Computed values

GGA-PBE gives L10 NiPt [#123] (spins ferromagnetic) a magnetization M of 0.55 μB/atom. In the lab, Ni0.5Pt0.5 (alloy, Fm-3m) shows a saturation moment per atom of 0.22 μB (average moment per atom).
GGA-PBE predicts that ordered InAs0.5Sb0.5 [#26] has an atomic volume of 33.0 Å3/atom.
r²SCAN gives Ti3NiSi4 (titanium nickel silicide) [#6] (+1.5% uniaxial strain along [010]) a calculated energy band gap of 0.00 eV.
r²SCAN gives a 2D form of KI (potassium iodide) a calculated Eg^dir of 4.797 eV.
HSEsol gives InSbNi2O6 [#146] (+2% biaxial strain in the (0001) plane) a magnetization M of 0.00 μB/atom.
GGA-PBEsol gives Ta4Nb3C7 (tantalum niobium carbide) [#166] (-1.5% biaxial strain in the (0001) plane) an atomic volume of 10.8 Å3/atom.
GGA-PBEsol gives GeSi3O8 [Pmmm] (at 15 GPa) a maximum distance from Ge to its first-shell neighbors of 1.847 Å and a volume change of -4.750 %.
r²SCAN predicts that Se [#152] (remark: doubtful: it relaxed to a cell whose proportions differ from the given one's by over 8%) has a bulk modulus K of 14 GPa. When it is measured, the bulk modulus is 8.3 GPa (298 K).
DFT-LDA predicts that Sc2Ge2Te5 [#164] (+2% biaxial strain in the (0001) plane) has a direction-averaged hole mass mh (harmonic mean) of 0.506 m_0.
PET-OMAD-S (machine-learned potential) gives TaWC2 [Imma] a total-energy difference E − E(ordered R-3m) of 10.91 meV per atom.
PBE+D3(BJ) predicts that ordered W0.5Mo0.5SSe [#187] (+1% biaxial strain in the (0001) plane, other dimensions held) has an energy relative to the unstrained structure of 2.789 meV per atom and a mean in-plane stress (negative in compression) of 2.539 GPa.
GW (G₀W₀@PBEsol) predicts that BaS (barium sulfide) [#194] has a calculated energy band gap of 3.68 eV. When BaS (rock salt, Fm-3m) is measured, the band gap is 3.8 eV (indirect).
rigid-ion Morse (force field) gives MgZn3O4 [I-42m] (-3% biaxial strain in the (100) plane) a minimum optical phonon frequency ω_min at the Γ point (imaginary modes negative) of 170.5 cm-1.
HSE06@PBE predicts that KAlMo2O8 (potassium aluminum molybdenum oxide) [#164] has a calculated Eg^dir of 5.746 eV.
GGA-PBEsol gives NbW2Si6 (niobium tungsten silicide) [#69] (+1% uniaxial strain along [001]) a mean density of states in a window of roughly ±0.2 eV centred on EF of 0.271 states/eV per atom, an energy relative to the unstrained structure of 1.752 meV per atom and an applied uniaxial stress (σ > 0 for tension) of 4.318 GPa.
MACE-MPA-0 (machine-learned potential) gives LaYRu4Sb4 (lanthanum yttrium ruthenium antimonide) [#12] (+0.75% uniaxial strain along [001]) an energy relative to the unstrained structure of 0.353 meV per atom and an applied uniaxial stress (σ > 0 for tension) of 0.716 GPa.
r²SCAN predicts that SnMoSe4 (tin molybdenum selenide) [#187] (+0.75% biaxial strain in the (0001) plane) has a mean density of states in a window of roughly ±0.2 eV centred on EF of 0.238 states/eV per atom.
GGA-PBE predicts that CaBe2CS [#156] (+1.2% biaxial strain in the (0001) plane) has an atomic volume of 13.2 Å3/atom.
GGA-PBE predicts that YTaO4 (yttrium tantalum oxide) [#119] has a unit-cell parameter a of 4.017 Å, a length of lattice vector c of 11.15 Å, a ρ of 6.162 g/cc and a mean NN distance of 2.028 Å. As measured, YTaO4 (phase not stated) has a density of 7.5 g/cm³ (Nb-activated phosphor).
PBE+D3 gives BiSb (bismuth antimonide) [#225] a mean Fermi velocity ⟨vF⟩ of 6.783 10⁵ m/s.
PBE+D3(BJ) gives beta-Sb2Te3 [#12] (at 2 GPa) (remark: doubtful) a mean density of states in a window of roughly ±0.2 eV centred on EF of 0.099 states/eV per atom and an enthalpy difference with respect to the R-3m structure of 38.07 meV per atom.
HSE06@PBE gives ordered In0.5Al0.5N [#156] (+2% uniaxial strain along [0001]) a calculated energy band gap of 1.73 eV. Measurements on In0.5Al0.5N (alloy, wurtzite, P63mc) find an optical gap of 2.56 eV (film, sputtered on sapphire, degenerate n-type 10^20-10^21 cm-3, Burstein-Moss shifted).
GGA-PBE gives SnCO4 [#9] an atomic volume of 13.4 Å3/atom.
GGA-PBE gives cubic perovskite CaVO3 an atomic volume of 11.0 Å3/atom.
DFT-LDA gives CuSbF4 [Cmmm] (remark: doubtful; without LO-TO splitting) a top zone-centre optical mode of 419 cm-1.
PET-OMAD-S (machine-learned potential) predicts that BaSrCaMgSi2O8 [#156] (-1.5% uniaxial strain along [0001]) has an energy relative to the unstrained structure of 2.171 meV per atom and an applied uniaxial stress (σ > 0 for tension) of -3.740 GPa.
GGA-PBEsol gives ordered GeS0.4Se0.6 [#71] (at 0.5 GPa) an atomic volume of 20.3 Å3/atom.
HSEsol predicts that ordered Ge0.5Sn0.5Se0.5Te0.5 [#187] has a calculated energy band gap of 0.71 eV.
HSE06@PBE gives MgZnSiO4 [C2/m] a calculated energy band gap of 5.32 eV.
WC predicts that TiSi [Cmmm] has a mean density of states in a window of roughly ±0.2 eV centred on EF of 0.565 states/eV per atom.
MACE-MPA-0 (machine-learned potential) predicts that a 2D form of NbTe2 (niobium telluride) has an average in-plane Young's modulus Y2D of 58.23 N/m.
HSE gives columbite-type SnO2 a calculated Eg^dir of 2.661 eV. In experiments on SnO2 (Pbcn), the band gap is 3.74 eV (film, optical transmission).